| compound | symmetry | system | theory | remark | result | experimental value |
|---|---|---|---|---|---|---|
| mitrofanovite Pt3Te4 | - | iodine on the tellurium site (site 2 of 2), 1/16 substitution | SevenNet-0 (machine-learned potential) | doubtful: it includes the strain energy of another functional's geometry | substitution energy 0.35 eV | - |
| CsRbTlBi | - | (010)-oriented slab, thickness ≈ 9 Å, indices referred to the ordered cell, K substituted for the outermost Rb | GGA-PBEsol | - | mean nearest-neighbour (NN) spacing 3.338 angstrom; thickness between the outermost atoms 8.099 angstrom; first-neighbor distance from a substitutional site to the film's host atoms 3.370 angstrom | - |
| ScIn2S4 | Imma | neutral In vacancy (4-fold site), 28-atom cell | r2SCAN meta-GGA | - | electronic density of states near the Fermi level (within about 0.4 eV) 0.196 states/eV per atom | - |
| Zr4CN3 | P4/mmm | (110) facet, 11.5 Å thick layer | HSEsol | - | electronic density of states near the Fermi level (within about 0.2 eV) 0.299 states/eV per atom | - |
| Zr2V3Ir | R-3m | - | HSE06 hybrid DFT | - | bulk modulus 199 GPa | - |
| Ta5Au | Cmmm | (100) facet, 6.9 Å thick layer | r2SCAN meta-GGA | - | mean nearest-neighbour (NN) spacing 2.743 angstrom; geometric slab thickness excluding atomic radii 5.620 angstrom; closest atom–atom distance 2.710 angstrom | - |
| ordered Ta0.25Nb0.75W0.75Mo0.25 | R3m | hafnium on the tantalum site, 1/4 substitution | r2SCAN meta-GGA | - | substitution energy 0.57 eV | - |
| trirutile MgBi2O6 | - | lead on the bismuth site, 1/8 substitution | HSE06 hybrid DFT | - | calculated largest eigenvalue gap in the neighborhood of the Fermi level 0.953 eV; calculated energy of the lowest unoccupied state relative to the highest occupied state 0.000 eV | undoped MgBi2O6 (trirutile, P42/mnm): band gap 1.66 eV (powder, UV-Vis diffuse reflectance) |